Simulation summary

We ran PBE on the CoNiSi4(11-20) surface [No. 166] (3.8 Å thick film) and found that its mean distance to the closest neighbouring atom is 2.299 Å, its z_max − z_min of the slab's atomic positions is 2.102 Å and its minimum nearest-neighbour distance is 2.285 Å.
We ran GFN1-xTB (tight binding) on a neutral S vacancy (site 2 of 4) in TiMoS2Se2 [P3m1] (36-atom cell) (remark: doubtful: it relaxed to a cell whose proportions differ from the given one's by over 8%) and found that its D(E) averaged from about 0.4 eV below to about 0.4 eV above EF is 0.511 states/eV per atom.
When a sheet of 1T-TiSe2 (3 monolayers) is calculated with r²SCAN+D3(BJ)-ATM, the D(E) averaged from about 0.2 eV below to about 0.2 eV above EF is 0.176 states/eV per atom.
We ran PBE on a (1 0 0) slab of rutile (TiO2) (11.5 Å thick film) and found that its E_vac − E_VBM is 7.61 eV. When TiO2 (P42/mnm) is measured, the ionisation energy is 8.2 eV ((110) face).
We ran r²SCAN+D3(BJ) on a sheet of HfS3 [No. 11] (layer number N = 1) and found that its cleaving energy is 0.37 J/m².
When GaAl2As3 [No. 119] is calculated with PBEsol, the unit cell dimension a is 4.026 Å, the unit-cell parameter c is 17.02 Å, the theoretical density is 4.195 g/cm³, the mean distance to the closest neighbouring atom is 2.460 Å and the minimum nearest-neighbour distance is 2.458 Å.
When VTiSi4 [No. 11] is calculated with LDA (VWN), the D(E) averaged from about 0.4 eV below to about 0.4 eV above EF is 0.501 states/eV per atom.
When the orthorhombic ScLaO3(0 0 1) surface (8.5 Å thick film) is calculated with PBEsol, the γ_surf is 1.23 J/m².